Calculated properties

With DFT (PBE), we obtain for indium orthovanadate (InVO4) [Cmmm] a V/N of 12 Å3/atom. Experiment gives InVO4 (Cmcm) a volume of 13.53 Å³/atom (diffraction).
With vdW-DF-C09, we obtain for Nb2SSe2Te [P3m1] a V/N of 22 Å3/atom.
With PET-MAD-S 1.6+D3(BJ) (machine-learned potential), we obtain for Pt2Ti2GeSi [R3m] (+2% (11-20) biaxial strain) a V/N of 17 Å3/atom.
With PBEsol+U, we obtain for CdInAlO4 [R3m] a V/N of 12 Å3/atom.
With DFT (PBE), we obtain for GeSi7 [I-42m] a V/N of 21 Å3/atom.
With DFT (PBE), we obtain for wurtzite InP [P63mc] (at 0.5 GPa) a V/N of 26 Å3/atom. In the lab, InP (F-43m) at ambient pressure shows a volume of 25.41 Å³/atom (diffraction).
With r2SCAN meta-GGA, we obtain for Ti2CdSi [Pmmm] a V/N of 16 Å3/atom.
Calculations on elemental sulfur (S) [P3_121] (+1.5% (0001) biaxial strain) with r2SCAN+D4 yield a V/N of 26 Å3/atom. In experiments on unstrained S (Fddd), the volume is 25.52 Å³/atom (diffraction).